α-MnSO4, shear strain of +4.5% between the [010] and [100] directions
functional: HSE06 hybrid DFT
computed VBM–CBM gap: 4.83 eV

WNi4Al [F-43m]
functional: HSE03
computed VBM–CBM gap: 0.00 eV

NiWSe4 [P2/c], -1.5% uniaxial strain along [100]
functional: HSE06 hybrid DFT
computed VBM–CBM gap: 0.00 eV

Cu4GeSb3 [Pm-3m]
functional: MN12-SX
computed VBM–CBM gap: 0.00 eV

chalcopyrite CuGaS2 [I-42d], -0.75% uniaxial strain along [100]
functional: GW (G0W0@r2SCAN)
computed VBM–CBM gap: 1.68 eV
experiment: unstrained CuGaS2 (chalcopyrite, I-42d): band gap 2.5 eV (298 K, direct)

beta-CuCNS [R3m], uniaxial strain ε = -1.6% along [11-20]
functional: DFT (PBEsol)
computed VBM–CBM gap: 2.05 eV
experiment: unstrained CuCNS (beta, hexagonal (rhombohedral), R3m): band gap 3.6 eV (powder, UV-visible absorption)

Bi2Sb4SeTe8 [Cm], biaxial ε∥ = +3.6%, (001) plane
functional: evGW0@r2SCAN
computed VBM–CBM gap: 0.30 eV

Co3Ni2 [P4/mmm], +1.5% biaxial strain in the (110) plane
functional: HSE06 hybrid DFT
computed VBM–CBM gap: 0.00 eV

MnCu2Pt2Pd4 [Imm2]
functional: DFT-LDA
computed VBM–CBM gap: 0.00 eV

ZnO2 [Fm-3m]
functional: HSE06 hybrid DFT
computed VBM–CBM gap: 0.00 eV
experiment: ZnO2 (Pa-3): band gap 4.6 eV (nanostructure, optical absorption)

Cr3Te2Se2 [C2/m], AFM stacking of FM (010) layers
functional: HSE06 hybrid DFT
computed VBM–CBM gap: 0.00 eV

HfAuZn4 [P6/mmm], uniaxial strain ε = -0.8% along [0001]
functional: TPSS
computed VBM–CBM gap: 0.00 eV